Simulation summary

Q: What does GFN1-xTB (tight binding) give for GaInN2 (gallium indium nitride) [P3m1]?
A: The volume is 15 Å³/atom.

Task: estimate the rev-vdW-DF2 result for HfSnS4 (hafnium tin sulfide) [P-3m1] (-1.6% uniaxial deformation along [11-20]).
Answer: volume 22 Å³/atom

Q: What does DFT (PBEsol) give for hexagonal GaInO3 (+3% uniaxial deformation along [0001])?
A: The volume is 12 Å³/atom.
In the lab, unstrained GaInO3 (P63/mmc) shows a volume of 11.42 Å³/atom (diffraction).

Q: What does DFT (PBE) give for SiSn [P63mc] (+2% uniaxial deformation along [1-100])?
A: The volume is 28 Å³/atom.

Q: What does DFT (PBEsol) give for HfSi2O6 [C222]?
A: The volume is 17 Å³/atom.

Task: estimate the MACE-MPA-0 (machine-learned potential) result for intermetallic CaTaCo5Ni5 [Cmm2].
Answer: volume 13 Å³/atom

Q: What does DFT (PBEsol) give for ZnFeTe2 (zinc iron telluride) [Pmmm]?
A: The volume is 21 Å³/atom.

Q: What does rev-vdW-DF2 give for In3Ga2AlN6 (indium gallium aluminum nitride) [Cm] (at 4 GPa)?
A: The volume is 13 Å³/atom.

Task: estimate the PET-OMAD-S (machine-learned potential) result for GeO4Si [P2/c] (-1% equibiaxial strain in (001)).
Answer: volume 8 Å³/atom

Task: estimate the rev-vdW-DF2 result for Ge2BiSbSe5 [R3m].
Answer: volume 26 Å³/atom

Task: estimate the SevenNet-l3i5+D3(BJ) (machine-learned potential) result for MgCdTe2 (magnesium cadmium telluride) [I-42d].
Answer: volume 34 Å³/atom

Q: What does MACE-MPA-0+D3(BJ) (machine-learned potential) give for InGa3Te4 (indium gallium telluride) [P3m1] (+2% equibiaxial strain in (0001))?
A: The volume is 31 Å³/atom.